Simulation summary

| Formula | Symmetry | Case | Theory | Remark | Result | observed |
|---|---|---|---|---|---|---|
| AsKMg | P4/nmm | - | DFT (r2SCAN) | doubtful | hole effective mass (harmonic mean over directions) 0.689 m₀ | - |
| ordered Si0.5Ge0.5 | R-3m | -2% uniaxial strain along [11-20] | DFT (PBEsol) | - | lowest optical phonon frequency at Γ (imaginary shown as negative) 71.20 1/cm | - |
| MgAl3B8 | Pmmm | - | PET-MAD-S 1.6 (machine-learned potential) | - | mean atomic volume 9 Å3/atom | - |
| CsF6InNi | Imma | - | DFT (r2SCAN) | - | max. atomic spin moment ms 1.760 μ_B | - |
| lithium osmate | R-3c | -1.5% biaxial strain in the (0001) plane | DFT (PBE) | - | ε⊥ (normal to the (0001) plane) 1.822 % | - |
| PbBiSbTe4 | I-4m2 | at 2 GPa | DFT (r2SCAN) | - | relative volume variation -4.516 % | - |
| KLiO6Ta2 | R3 | +2% uniaxial strain along [0001] | DFT (PBE) | doubtful | hole effective mass (harmonic mean over directions) 1.789 m₀ | - |
| As2SeTe2 | R3m | - | HSE06@PBE | - | computed smallest direct gap 0.373 eV | - |
| high quartz (silica) | - | +3% shear strain between [11-20] and [1-100] | non-SCC DFTB (tight binding) | - | E_strain 2.033 meV/atom; shearing stress 1.674 GPa | - |
| thallium gallium diselenide | - | free-standing 2D crystal | DFT (LDA) | doubtful | CBM depth below vacuum 4.4 eV | - |
| ScTaO4 | C2/c | - | MACE-MPA-0 (machine-learned potential) | - | mean atomic volume 11 Å3/atom | - |
| Ga2N3Y | Immm | - | SevenNet-0 (machine-learned potential) | without LO-TO splitting | ω_max(Γ) 537 1/cm | - |
| boron antimonide | P63mc | - | DFT (PBE) | - | elastic constant C33 254.0 GPa; elastic constant C44 71.16 GPa; ν_VRH 0.163; Vickers hardness (empirical model) 12.97 GPa; polycrystalline longitudinal sound velocity 5.964 km/s; polycrystalline shear wave velocity 3.784 km/s | - |
| As2NiZr2 | P63/mmc | - | DFT (PBE) | - | length of lattice vector a 3.942 angstrom; c-axis lattice parameter 13.15 angstrom | - |
| CuIr | P-6m2 | - | SevenNet-0 (machine-learned potential) | - | GH 68.38 GPa; Young's modulus (Voigt–Reuss–Hill average) 188.7 GPa; elastic constant C11 405.0 GPa; elastic constant C12 272.7 GPa; elastic constant C13 177.2 GPa; elastic constant C33 337.8 GPa | - |
| AsGaLaZn2 | P4/nmm | - | DFT (PBE) | - | computed bandgap 0.0 eV | - |
| 1T-TiTe2 | P-3m1 | - | rev-vdW-DF2 | - | density of states within about 0.2 eV of the Fermi energy 0.502 states/eV per atom; average electron speed at the Fermi level 4.143 10⁵ m/s | - |
| 4H-SiC | P63mc | +2.4% uniaxial strain along [1-100], other dimensions held | MACE-MPA-0 (machine-learned potential) | without LO-TO splitting | ω_max(Γ) 864 1/cm | unstrained SiC (3C (zinc blende), F-43m): highest zone-centre phonon 797.5 cm⁻¹ (292 K, FTIR reflectance) |
| MoSi4Ti2Zr | Pm | - | PW91 | - | computed bandgap 0.0 eV | - |
| ZrS2 | P-3m1 | -1.5% biaxial strain in the (0001) plane | B3LYP | - | computed bandgap 1.7 eV | ZrS2 (P-3m1): band gap 1.68 eV (n-type) |
| 2H-barium manganite | P63/mmc | -1% biaxial strain in the (10-10) plane | DFT (PBEsol) | not the ground state | c-axis lattice parameter 4.804 angstrom; crystal density 5.990 g/cm³; mean NN distance 2.080 angstrom; minimum distance from Mn to its nearest neighbors 1.896 angstrom; maximum first-shell Mn–neighbour separation r_max 1.897 angstrom; ε⊥ (normal to the (10-10) plane) 0.568 % | unstrained BaMnO3 (P63/mmc): a = 5.7, c = 4.816 Å (295 K, powder X-ray diffraction); unstrained BaMnO3 (β, hexagonal, P63/mmc): density 6.11 g/cm³ (X-ray density) |
| B3InN4 | P-6m2 | - | DFT (PBE) | doubtful: the gap is so narrow that the bands may be inverted | electron band mass 0.22 m₀ | - |
| SSe5Sn3 | - | free-standing 2D crystal | DFT (PBE) | - | computed bandgap 0.9 eV | - |
| rock-salt cesium bromide | Fm-3m | - | MACE-MPA-0+D3(BJ) (machine-learned potential) | - | mean atomic volume 47 Å3/atom | - |